Computed values

We ran DFT-r2SCAN on tetragonal NaYW2O8 [#82] (remark: without LO-TO splitting) and found that its top optical phonon is 924 cm⁻¹. When rhombohedral MgZn4Se2Te3 [#160] (uniaxially strained by +1% along [1-100]) is calculated with DFT-HSE06 (remark: without LO-TO splitting), the top optical phonon is 300 cm⁻¹. We ran DFT-PBEsol on monoclinic BaCuSbSe3 [#11] (remark: without LO-TO splitting) and found that its top optical phonon is 186 cm⁻¹. When rhombohedral Mn5SSe3Te [#160] is calculated with DFT-r2SCAN (remark: not the ground state; without LO-TO splitting), the top optical phonon is 306 cm⁻¹. When tetragonal K2TlVSe4 [#121] (at p = 0.5 GPa) is calculated with DFT-r2SCAN (remark: without LO-TO splitting), the top optical phonon is 376 cm⁻¹. When TiO2 (I41/amd) is measured, the highest zone-centre phonon is 639 cm⁻¹ (anatase, powder, Raman). When anatase titanium(IV) oxide [#141] is calculated with PBEsol+U (remark: without LO-TO splitting), the top optical phonon is 642 cm⁻¹. We ran DFT-PBEsol on Ruddlesden-Popper Ba2ZrO4 [#139] (-4.5% equibiaxial strain in (001)) (remark: without LO-TO splitting) and found that its top optical phonon is 685 cm⁻¹. We ran DFT-PBEsol on rhombohedral BaTiF6 (barium fluorotitanate) [#166] (remark: without LO-TO splitting) and found that its top optical phonon is 606 cm⁻¹. When tetragonal Zr2PdZn [#123] is calculated with DFT-PBEsol (remark: without LO-TO splitting), the top optical phonon is 205 cm⁻¹. We ran DFT (LDA) on ZnCd2STe2 [P3m1] (remark: without LO-TO splitting) and found that its top optical phonon is 280 cm⁻¹. When tetragonal ScMgAu2 [#123] is calculated with DFT-HSE06 (remark: without LO-TO splitting), the top optical phonon is 263 cm⁻¹. We ran PET-OMat-S (machine-learned potential) on rhombohedral InVO2 [#166] (remark: without LO-TO splitting) and found that its top optical phonon is 522 cm⁻¹.